[rVV10] trigonal ZrSn3SSe7 in #156: average volume per atom = 26.4 Å³ per atom
[HISS] orthorhombic Hf4PdZn in #65: theoretical electronic band gap = 0.00 eV
[MS0] rhombohedral BaAgIn2 in #160: theoretical electronic band gap = 0.00 eV
[vdW-DF-cx] RuNiCu in P4mm: density of states within about 0.2 eV of the Fermi energy = 1.232 states/eV per atom, spin polarisation near the Fermi level = -5.02 %, maximum spin magnetic moment on a single atom = 0.303 Bohr magnetons
[MACE-MPA-0 (machine-learned potential)] rhombohedral Sr2AuN in #166: average volume per atom = 24.9 Å³ per atom [measured: Sr2AuN (Cmcm): volume = 23.61 Å³/atom (diffraction)]
[LDA] rhombohedral AuBiS2 in #166 (remark: without LO-TO splitting): highest-frequency Γ mode without LO–TO splitting = 407 cm⁻¹
[LDA] tetragonal RuRhAu2 in #119: bulk modulus = 252 GPa
[HSE06] TiSe in P63/mmc, -0.5% uniaxial strain along [0001] (remark: without LO-TO splitting): highest-frequency Γ mode without LO–TO splitting = 282 cm⁻¹
[HSE06+D3] InSe in C2/m, -0.75% biaxial strain in the (100) plane: longest In–neighbour distance in the first coordination sphere = 2.785 angstrom
[B3LYP] tetragonal ordered CdS0.5Te0.5 in #115, under uniaxial strain of +3.6% in the [100] direction, other dimensions fixed: theoretical E_g^dir = 1.413 eV
[GFN1-xTB (tight binding)] B4PAs2Sb in R3m: bulk modulus = 149 GPa
[HSE06] HfCoCuSi2 in I-4m2, on the lattice of HfRhCuSi2: theoretical electronic band gap = 0.00 eV